{"compound": "CrIr3", "space_group": "Pm-3m", "system": "biaxially strained by -1.5% in the (110) plane", "method": "v2-sregTM", "electronic density of states near the Fermi level (within about 0.2 eV) [states/eV per atom]": 0.683, "mean Fermi velocity ⟨vF⟩ [10⁵ m/s]": 5.725, "near-EF spin polarization [%]": 43.19, "largest atomic spin magnetic moment [μ_B]": 1.893}
{"compound": "PdAuAgGa", "space_group": "I-4m2", "method": "optPBE-vdW", "electronic density of states near the Fermi level (within about 0.2 eV) [states/eV per atom]": 0.400, "mean Fermi velocity ⟨vF⟩ [10⁵ m/s]": 7.538}
{"compound": "Y4BNS2", "space_group": "P2/m", "method": "DFT-LDA", "electronic density of states near the Fermi level (within about 0.2 eV) [states/eV per atom]": 0.224}
{"compound": "VS2", "space_group": "R3m", "method": "r²SCAN+D3(BJ)-ATM", "electronic density of states near the Fermi level (within about 0.2 eV) [states/eV per atom]": 0.213, "mean Fermi velocity ⟨vF⟩ [10⁵ m/s]": 1.381, "near-EF spin polarization [%]": -74.06, "largest atomic spin magnetic moment [μ_B]": 0.968}
{"compound": "Na2WOCl5", "space_group": "I4mm", "method": "r2SCAN meta-GGA", "electronic density of states near the Fermi level (within about 0.2 eV) [states/eV per atom]": 0.401}
{"compound": "tetragonal perovskite SrRuO3", "space_group": "I4/mcm", "system": "+1% axial strain in the [001] direction", "method": "AM05", "electronic density of states near the Fermi level (within about 0.2 eV) [states/eV per atom]": 0.554, "near-EF spin polarization [%]": -12.59, "largest atomic spin magnetic moment [μ_B]": 1.105, "experimental value": "unstrained SrRuO3 (Pnma): ordered moment 1.4 μB (for Ru, neutron powder diffraction)"}
{"compound": "Hf2PdPt3", "space_group": "P4mm", "method": "DFT (PBEsol)", "electronic density of states near the Fermi level (within about 0.2 eV) [states/eV per atom]": 0.578, "GH [GPa]": 45.89, "modulus of elasticity (Hill average) [GPa]": 128.1, "elastic stiffness constant C11 [GPa]": 230.7, "elastic stiffness constant C12 [GPa]": 219.6, "elastic stiffness constant C13 [GPa]": 157.1}
{"compound": "Mo2RhC", "space_group": "P63/mmc", "method": "r²SCAN+SOC", "electronic density of states near the Fermi level (within about 0.2 eV) [states/eV per atom]": 0.705}
{"compound": "HfIn3N4", "space_group": "Pm-3m", "method": "TPSS", "electronic density of states near the Fermi level (within about 0.2 eV) [states/eV per atom]": 0.267}
{"compound": "TiZn2Sn", "space_group": "P4/mmm", "method": "r²SCAN-L", "electronic density of states near the Fermi level (within about 0.2 eV) [states/eV per atom]": 0.327, "mean Fermi velocity ⟨vF⟩ [10⁵ m/s]": 5.877}
{"compound": "TiTaCu2", "space_group": "Pmmm", "method": "DFT (PBEsol)", "electronic density of states near the Fermi level (within about 0.2 eV) [states/eV per atom]": 0.944, "mean Fermi velocity ⟨vF⟩ [10⁵ m/s]": 3.983, "GH [GPa]": 55.59, "modulus of elasticity (Hill average) [GPa]": 150.0, "polycrystalline Poisson's ratio ν (Hill average)": 0.349, "longitudinal sound speed in the polycrystalline material [km s⁻¹]": 4.786}
{"compound": "LaNi2Ga", "space_group": "R-3m", "method": "r²SCAN-L", "electronic density of states near the Fermi level (within about 0.2 eV) [states/eV per atom]": 0.731, "mean Fermi velocity ⟨vF⟩ [10⁵ m/s]": 3.916}
{"compound": "TiRu2AgAl2", "space_group": "Cmmm", "method": "optB88-vdW", "electronic density of states near the Fermi level (within about 0.2 eV) [states/eV per atom]": 0.553}
{"compound": "La3Zn2Ga", "space_group": "P4/mmm", "system": "(100)-plane biaxial strain: +1.5%, cell clamped out of plane", "method": "BLYP", "electronic density of states near the Fermi level (within about 0.2 eV) [states/eV per atom]": 1.196, "strain energy Es [meV per atom]": 3.644, "mean in-plane stress (negative in compression) [GPa]": 1.215}
{"compound": "cubic ReO3", "method": "SOGGA", "electronic density of states near the Fermi level (within about 0.2 eV) [states/eV per atom]": 0.216, "mean Fermi velocity ⟨vF⟩ [10⁵ m/s]": 8.843, "intraband plasma frequency ωp (isotropic average) [eV]": 5.775, "orientation-averaged ρλ product [10⁻¹⁶ Ω m²]": 13.03, "experimental value": "plasma energy 5.5 eV"}
{"compound": "BaLa", "space_group": "Cmmm", "method": "DFT (PBEsol)", "electronic density of states near the Fermi level (within about 0.2 eV) [states/eV per atom]": 1.806, "mean Fermi velocity ⟨vF⟩ [10⁵ m/s]": 2.551, "intraband plasma frequency ωp (isotropic average) [eV]": 3.690, "orientation-averaged ρλ product [10⁻¹⁶ Ω m²]": 13.82}
{"compound": "SrAg2Zn", "space_group": "R3m", "method": "vdW-DF-cx", "electronic density of states near the Fermi level (within about 0.2 eV) [states/eV per atom]": 0.418, "mean Fermi velocity ⟨vF⟩ [10⁵ m/s]": 7.810}
{"compound": "KBaAgVSe4", "space_group": "I-4", "method": "r2SCAN meta-GGA", "electronic density of states near the Fermi level (within about 0.2 eV) [states/eV per atom]": 0.319, "near-EF spin polarization [%]": 99.75, "largest atomic spin magnetic moment [μ_B]": 1.164}
{"compound": "Y2GeS", "space_group": "R-3m", "method": "HSE06 hybrid DFT", "electronic density of states near the Fermi level (within about 0.2 eV) [states/eV per atom]": 0.158, "mean Fermi velocity ⟨vF⟩ [10⁵ m/s]": 5.690, "GH [GPa]": 46.93, "modulus of elasticity (Hill average) [GPa]": 115.8, "elastic stiffness constant C11 [GPa]": 124.9, "elastic stiffness constant C12 [GPa]": 44.49}
{"compound": "MoPt2-type WPt2", "system": "biaxially strained by +2% in the (001) plane", "method": "r2SCAN meta-GGA", "electronic density of states near the Fermi level (within about 0.2 eV) [states/eV per atom]": 0.545, "mean Fermi velocity ⟨vF⟩ [10⁵ m/s]": 5.668, "strain energy Es [meV per atom]": 22.15, "mean in-plane stress (negative in compression) [GPa]": 11.26}
{"compound": "YScCuAg", "space_group": "P4mm", "method": "HISS+SOC", "electronic density of states near the Fermi level (within about 0.2 eV) [states/eV per atom]": 0.529, "mean Fermi velocity ⟨vF⟩ [10⁵ m/s]": 5.081}
{"compound": "HfTa2TiN2", "space_group": "Pm", "method": "DFT (PBEsol)", "electronic density of states near the Fermi level (within about 0.2 eV) [states/eV per atom]": 0.348, "GH [GPa]": 137.3, "modulus of elasticity (Hill average) [GPa]": 347.4, "intraband plasma frequency ωp (isotropic average) [eV]": 2.857, "orientation-averaged ρλ product [10⁻¹⁶ Ω m²]": 23.22, "polycrystalline Poisson's ratio ν (Hill average)": 0.265}
{"compound": "Rh2PdAl", "space_group": "I4/mmm", "method": "DFT-LDA", "electronic density of states near the Fermi level (within about 0.2 eV) [states/eV per atom]": 1.190, "mean Fermi velocity ⟨vF⟩ [10⁵ m/s]": 2.400}
{"compound": "Pb2TiNbO6", "space_group": "P4/mmm", "system": "(001)-plane biaxial strain: +2%, cell clamped out of plane", "method": "r²SCAN+rVV10+SOC", "electronic density of states near the Fermi level (within about 0.2 eV) [states/eV per atom]": 0.310, "strain energy Es [meV per atom]": 13.96, "mean in-plane stress (negative in compression) [GPa]": 8.257}